Simulation summary

We ran rev-vdW-DF2 on TaWSe$_{4}$ in P$\bar{6}$m2, No. 187 and found that its atomic volume is 21.3 A^3/atom.

When CaF2-type NiSi$_{2}$ is calculated with GGA-PBE, the atomic volume is 13.5 A^3/atom. In experiments on it, the volume is 13.17 Å³/atom (diffraction).